When BaYSi4N7 (No. 186) is calculated with r2SCAN+rVV10, the theoretical band gap is 3.5 eV. Experimentally, it has an optical gap of 4.9 eV (for creating an exciton, at an unstated temperature, by diffuse reflectance).
We ran DFT (r2SCAN) on monoclinic zinc diarsenide and found that its theoretical band gap is 0.5 eV. In experiments on ZnAs2 (P21/c), the band gap is 0.9 eV (298 K).
We ran GW (G₀W₀@r2SCAN) on Ca2PbO4 (Pbam) and found that its theoretical band gap is 3.1 eV. Experimentally, it has an optical gap of 2.94 eV (from a Tauc plot, at an unstated temperature, by diffuse reflectance, on a powder).
We ran DFT (r2SCAN) on A15 Mo3Os (Pm-3n) and found that its theoretical band gap is 0.0 eV. Measurements on Mo3Os (Pm-3n) find a band gap of 0 eV (A15, a metal, no gap).
When diopside (calcium magnesium metasilicate) is calculated with DD-RSH-CAM, the theoretical band gap is 9.3 eV.
We ran r2SCAN+rVV10 on Zn2VO4 (No. 91) and found that its theoretical band gap is 0.4 eV.
We ran GW (G₀W₀@HSE06) on Hg3Se2Cl2 (No. 199) and found that its theoretical band gap is 3.5 eV. Experiment gives it a band gap of 3.2 eV (diffuse reflectance).
When petedunnite (CaZnSi2O6) is calculated with hybrid DFT (HSE06), the theoretical band gap is 6.2 eV.
We ran hybrid DFT (HSE06) on In2GeSe (P-4m2) and found that its theoretical band gap is 0.2 eV.
We ran DFT (r2SCAN) on BaVN2 (No. 64) and found that its theoretical band gap is 0.3 eV.
We ran hybrid DFT (HSE06) on RbBa2I5 (No. 14) and found that its theoretical band gap is 4.7 eV.
We ran hybrid DFT (HSE06) on ordered MgTe0.25Se0.5S0.25 (No. 121) and found that its theoretical band gap is 3.4 eV.